- Sr4Pt5Cd in C2/m: DFT (PBEsol) mean atomic volume 23 A^3/atom
- rhombohedral TaNa2N2 in R-3m: r²SCAN+rVV10 mean atomic volume 15 A^3/atom
- hexagonal Ni3MgO7 in P63: DFT (r2SCAN) mean atomic volume 10 A^3/atom
- monoclinic Ta2SnO6 in C2/c: DFT (r2SCAN) mean atomic volume 13 A^3/atom [measured: Ta2SnO6 (Cc): volume 12.85 Å³/atom (diffraction)]
- Ba2Re2O9 in P4/nmm: DFT (PBEsol) mean atomic volume 17 A^3/atom
- HfOs2Ir2Ga3 in R3m: DFT (PBEsol) mean atomic volume 14 A^3/atom
- tetragonal MgK2H4 in I4/mmm: r²SCAN+rVV10 mean atomic volume 15 A^3/atom [measured: volume 15.82 Å³/atom (diffraction)]
- triclinic TiGaLiGeO6 in P1: DFT (r2SCAN) mean atomic volume 10 A^3/atom
- rhombohedral Ga3RhRu3Nb in R-3m: DFT (PBEsol) mean atomic volume 14 A^3/atom
- monoclinic Bi(OH)Te·2H2O in Cm: optB86b-vdW mean atomic volume 14 A^3/atom
- tetragonal Ni3As in I4/mmm: DFT (PBEsol) mean atomic volume 11 A^3/atom
- hexagonal Ca2Cs in P63/mmc: DFT (r2SCAN) mean atomic volume 63 A^3/atom